Calculated properties

CuSn3 (C2/m) / LDA / volume 22 Å³/atom
Pb4SeTe3 (R-3m), +3% uniaxial deformation along [11-20] / PET-MAD-S 1.6 (machine-learned potential) / volume 34 Å³/atom
GaSb (I-4m2), -0.75% uniaxial deformation along [110] / PBEsol / volume 23 Å³/atom
GaAl2N3 (P-3m1), (10-10) plane strained biaxially by +3.6% / LDA / volume 9 Å³/atom
HfZr2MoN4 (Pmm2) / r2SCAN / volume 11 Å³/atom
CdHg2S3 (Imm2) / PBEsol / volume 25 Å³/atom
InGa2AlS6 (R3) / LDA / volume 18 Å³/atom
Zn3S2Te (I-4m2) / Stillinger-Weber (force field) / volume 23 Å³/atom
VNb2CN2 (P-6m2) / LDA / volume 10 Å³/atom
A15 V3Ge (Pm-3n), +2% uniaxial deformation along [111] / PET-OMAD-S (machine-learned potential) / volume 13 Å³/atom; vs experiment: unstrained V3Ge (Pm-3n): volume 13.48 Å³/atom (diffraction)
LiMnPO4 (Pnma) / SevenNet-0 (machine-learned potential) (remark: not the ground state) / volume 11 Å³/atom; vs experiment: volume 10.81 Å³/atom (diffraction)
Fe3NiB4 (Cm), -1% uniaxial deformation along [100] / MACE-MPA-0 (machine-learned potential) / volume 8 Å³/atom
CdFe2F8 (I422) / PBE+U / volume 13 Å³/atom
VTiSi2 (Cmmm) / PET-OMAD-S (machine-learned potential) / volume 13 Å³/atom
MgS (P6_3mc), at 4.5 gigapascals / PBEsol / volume 21 Å³/atom; vs experiment: MgS (Fm-3m) at ambient pressure: volume 17.61 Å³/atom (diffraction)
HfW2VN2 (P4mm), at 6 gigapascals / LDA / volume 11 Å³/atom